Calculated properties

At the DFT (PBEsol) level, O6SnSrTi2 (P4/mmm, no. 123) shows a formation enthalpy of -2.77 eV/atom.
At the DFT-LDA level, AsB3P2 (I-4m2, no. 119) (+0.5% strain applied along the [100] axis) shows a conduction-band effective mass of 0.33 m_0.
According to GLLB-SC, MgO2Zn (Pm, no. 6) ([001], [010] shear strain component = +2.25%) has a calculated direct gap E_g,dir of 3.813 eV. Measurements on MgO2Zn (alloy, P63mc) find a band gap of 4.5 eV (film).
According to LAK, SrPbHfTiO6 (I-4) (remark: doubtful) has a conduction-band effective mass of 0.93 m_0.
According to DFT (PBEsol), Ti2AlN (P63/mmc) has a C33 of 304.9 GPa and a C44 of 135.5 GPa.
According to DFT (PBEsol), AlSb (P4/mmm) has a lowest optical phonon frequency at Γ (imaginary shown as negative) of 112.4 cm⁻¹.
At the DFT (PBE) level, TiSiO4 (titanium orthosilicate) (Cmmm, no. 65) (remark: without LO-TO splitting) shows a highest-frequency Γ mode without LO–TO splitting of 826 cm⁻¹.
According to r2SCAN meta-GGA, FeLa2LuO6 (P4/mmm, no. 123) (under an applied pressure of 5 GPa) has a total DOS at the Fermi energy of 0.055 states/eV per atom, a spin polarisation near the Fermi level of 85.73 % and a largest on-site spin moment of 2.462 μB.
At the r2SCAN meta-GGA level, La2YLuO6 (P3m1) shows a volume of 14.6 Å³/atom.
According to vdW-DF2, GaAlN2 (P3m1) (-1.5% biaxial strain in the (0001) plane) has a directionally averaged hole effective mass (harmonic mean) of 0.663 m_0.
At the WC level, paraelectric lithium tantalate shows a calculated bandgap of 3.15 eV. In the lab, LiTaO3 (R3c) shows a band gap of 4.7 eV.
According to EAM (force field), Al10CoTa (R-3, no. 148) (under biaxial strain of -0.8% in the (0001) plane) (remark: doubtful: it relaxed to a cell whose proportions differ from the given one's by over 8%) has a volume of 16.1 Å³/atom.
According to DFT (PBE), cubic perovskite lead titanate has an incompressibility of 173 GPa. In experiments on PbTiO3 (tetragonal perovskite, P4mm), the bulk modulus is 88 GPa (single crystal, Brillouin light scattering).
At the AM05 level, Cd6S5Se (P3m1) shows a calculated direct gap E_g,dir of 0.825 eV.
At the rigid-ion Morse (force field) level, Ba3O9SnTi2 (P4/mmm, no. 123) shows a volume of 13.2 Å³/atom.
According to r2SCAN meta-GGA, Fe (iron) (Fm-3m, no. 225) (remark: doubtful) has a volume of 12.2 Å³/atom. In experiments on it, the volume is 11.58 Å³/atom (diffraction).
At the PBE+D3(BJ) level, TaCl5 (tantalum pentachloride) (P2_1/c, no. 14) (remark: doubtful) shows a calculated direct gap E_g,dir of 2.763 eV.
At the DFT (PBE) level, Cu3Ni (Pm-3m, no. 221) shows a near-Fermi-level density of states (DOS, window half-width ≈ 0.2 eV) of 0.563 states/eV per atom and an average v_F of 4.159 10⁵ m/s.
At the HSE06@PBE level, MgTe (magnesium telluride) (Fm-3m, no. 225) (+1% strain applied along the [111] axis) shows a calculated direct gap E_g,dir of 3.105 eV. When unstrained MgTe (zincblende, F-43m) is measured, the band gap is 3.4 eV (direct, low temperature).
At the DFT (PBEsol) level, vacancy-ordered double perovskite Cs2SnCl6 (Fm-3m) shows a volume of 30.6 Å³/atom. Experimentally, Cs2SnCl6 (Fm-3m) has a volume of 30.77 Å³/atom (diffraction).
According to PBE+D3(BJ), Hf2ZrTiS8 (P2/m) has a directionally averaged hole effective mass (harmonic mean) of 0.563 m_0.
According to DFT (PBE), cubic barium zirconate (-1% strain applied along the [111] axis) has a calculated bandgap of 3.06 eV. In the lab, unstrained BaZrO3 (perovskite, Pm-3m) shows a band gap of 5.0 eV (powder, optical spectroscopy).
According to r2SCAN meta-GGA, FeLaNaO6Ta (F-43m, no. 216) (under an applied pressure of 9 GPa) has a near-Fermi-level density of states (DOS, window half-width ≈ 0.2 eV) of 0.379 states/eV per atom, a spin polarisation near the Fermi level of -100 % and a largest on-site spin moment of 0.911 μB.
At the PBE+D4 level, Cl2ILi (R-3m, no. 166) (under an applied pressure of 4.5 GPa) shows a volume of 24.6 Å³/atom.